Calculated properties

Task: estimate the LDA result for a neutral vacant selenium site (VSe) in Hf2S4Se2Zr [P-3m1] (36 atoms/cell) (remark: doubtful: the moment doesn't fit the electron count, so bands are partly filled on this k-mesh).
Answer: calculated widest gap near the Fermi level 0.312 eV and calculated gap between filled and empty levels 0.000 eV

Task: estimate the HSE06 result for rhodium at the germanium position (RhGe) in GeNi2O4 [Fd-3m] (sublattice concentration 1/4) (remark: doubtful).
Answer: calculated widest gap near the Fermi level 1.396 eV

Task: estimate the r²SCAN+D3(BJ)-ATM result for ordered MgS0.25Te0.75 [Pmm2].
Answer: calculated widest gap near the Fermi level 2.381 eV and calculated gap between filled and empty levels 2.381 eV

Q: What does HSE06 give for a neutral Cl-on-Cu antisite (4-fold site) in RbCuCl3 [I4/mmm] (30-atom cell)?
A: The calculated widest gap near the Fermi level is 1.558 eV, the net spin moment of the cell is 0.000 μB and the largest spin moment on one atom is 0.602 μB.

Task: estimate the PBE0 result for arsenic at the tellurium position (AsTe) (site 1 of 3) in ordered GaTe0.375Se0.5S0.125 [P1] (sublattice concentration 1/6).
Answer: calculated widest gap near the Fermi level 0.802 eV and calculated gap between filled and empty levels 0.000 eV

In experiments on Se2W (P-6m2), the optical gap is 1.65 eV (film, 1 layer, A exciton absorption peak).
Q: What does DD-PBE0 give for molybdenum at the tungsten position (MoW) (site 1 of 3) in Se2W [P-6m2] (sublattice concentration 1/12)?
A: The calculated widest gap near the Fermi level is 1.465 eV and the calculated gap between filled and empty levels is 1.465 eV.

Task: estimate the HSE06 result for Te substituting for Ta in double perovskite Sr2AlTaO6 [Fm-3m] (1 in 4).
Answer: calculated widest gap near the Fermi level 2.335 eV, calculated gap between filled and empty levels 1.206 eV, net spin moment of the cell 1 μB and largest spin moment on one atom 0.285 μB

Q: What does B3LYP give for ordered In0.4Al0.6As0.6Sb0.4 [Imm2]?
A: The calculated widest gap near the Fermi level is 1.432 eV and the calculated gap between filled and empty levels is 1.432 eV.

When Ba5Ta4O15 (P-3m1) is measured, the optical gap is 4.06 eV (undoped).
Task: estimate the r²SCAN+D3(BJ) result for Sn substituting for Ta (3-fold site) in Ba5Ta4O15 [P-3m1] (1 in 4).
Answer: calculated widest gap near the Fermi level 2.771 eV and calculated gap between filled and empty levels 0.000 eV

Task: estimate the r2SCAN result for zinc at the silver position (ZnAg) in ordered Ag2S0.5Se0.5 [P4mm] (sublattice concentration 1/16).
Answer: calculated widest gap near the Fermi level 0.776 eV and calculated gap between filled and empty levels 0.000 eV

Experiment gives undoped OPb (massicot, Pbcm) a band gap of 2.8 eV.
Task: estimate the HSE06 result for palladium at the lead position (PdPb) in β-OPb [Pbcm] (sublattice concentration 1/16).
Answer: calculated widest gap near the Fermi level 2.586 eV and calculated gap between filled and empty levels 2.586 eV

Task: estimate the DD-RSH-CAM result for boron at the gallium position (BGa) (site 1 of 3) in ordered Sc0.25In0.375Ga0.375N [P3m1] (sublattice concentration 1/12).
Answer: calculated widest gap near the Fermi level 1.617 eV and calculated gap between filled and empty levels 1.617 eV

Task: estimate the HSE06 result for arsenic at the scandium position (AsSc) in C3Sc4 [I-43d] (sublattice concentration 1/16).
Answer: calculated widest gap near the Fermi level 1.264 eV and calculated gap between filled and empty levels 1.264 eV

Q: What does HSE03 give for Mg3Pb5S7Se [Cm]?
A: The calculated widest gap near the Fermi level is 0.331 eV and the calculated gap between filled and empty levels is 0.331 eV.

Experimentally, undoped MgO4W (wolframite, monoclinic, P2/c) has a band gap of 4.06 eV.
Task: estimate the r²SCAN+D3(BJ) result for bromine at the oxygen position (BrO) (next to 1 W) in monoclinic MgO4W (sublattice concentration 1/16).
Answer: calculated widest gap near the Fermi level 2.319 eV and calculated gap between filled and empty levels 0.917 eV

In experiments on undoped BeO (P63mc), the band gap is 10.6 eV.
Q: What does HSE06 give for ruthenium at the beryllium position (RuBe) in wurtzite BeO (doped with 25% ruthenium) (remark: doubtful)?
A: The calculated widest gap near the Fermi level is 1.415 eV.